DFT results

According to PBE0@PBE, ordered Sn1.5Ge0.5SiN4 (Pm, No. 6) has a theoretical energy gap of 3.18 eV. According to DFT-r2SCAN, the (111) surface of Al (Fm-3m) (21.0 Å film) has a DOS within ~0.2 eV of E_F of 0.344 states/eV per atom. At the r2SCAN+SOC level, a neutral platinum monovacancy in PtHfSi (Pnma, No. 62) (vs. pure elements, 24 atoms/cell) (remark: doubtful: it includes the strain energy of another functional's geometry) shows a formation energy E_f of 2.91 eV. According to DFT-r2SCAN, nickel-site cobalt in CuAl2-type NiTa2 (I4/mcm, No. 140) (substituted fraction x = 1/8) has a substitution energy E_sub of 0.17 eV. At the bond-order (force field) level, ordered CdTe0.75Se0.25 (P-43m, No. 215) shows a mean atomic volume of 32.3 Å3/atom. At the PW91 level, ordered Zr0.5Ti0.5O2 (Pmma, No. 51) shows a theoretical energy gap of 2.03 eV. In experiments on Zr0.5Ti0.5O2 (alloy, Pbcn), the band gap is 3.65 eV (diffuse reflectance at room temperature). At the optB88-vdW level, BiK4SbO5 (Amm2, No. 38) shows a ΔE_f of -1.56 eV per atom. According to DFT-PBE, silicon-site cobalt (next to 1 Ge and 3 Si) in ordered Ge0.25Si0.75 (Cmcm, No. 63) (substituted fraction x = 1/24) (remark: doubtful) has a net magnetic moment of the simulation cell (spin only) of 0.334 μ_B and a maximum local spin moment of 0.167 μ_B.